{"compound": "Ir2InPb", "space_group": "P4/mmm", "method": "MS-PBEl", "computed E_gap [eV]": 0.00}
{"compound": "Nb-Ni compound Nb3Ni", "space_group": "Pm-3n", "method": "SevenNet-l3i5 (machine-learned potential)", "polycrystalline longitudinal elastic wave velocity vl [km s⁻¹]": 5.539, "shear sound speed (polycrystalline) [km s⁻¹]": 2.546, "Debye temperature derived from elastic moduli [K]": 334.1}
{"compound": "Cr-Au compound CrAu4", "space_group": "C2/m", "system": "(001)-plane biaxial strain: +3%", "method": "HSE06 hybrid DFT", "DOS within ~0.4 eV of EF [states/eV per atom]": 0.277, "maximum spin magnetic moment on a single atom [μ_B]": 4.110, "ΔE vs. the undeformed cell [meV/atom]": 13.60, "mean biaxial stress (tension positive) [GPa]": 4.147, "experimental value": "unstrained CrAu4 (Au4X structure, I4/m): ordered moment 3.2 μB (for Cr, literature magnetic measurement)"}
{"compound": "Ti-Mo-Ru compound Ti3MoRu2", "space_group": "Cmmm", "method": "r²SCAN+SOC", "DOS within ~0.2 eV of EF [states/eV per atom]": 0.744}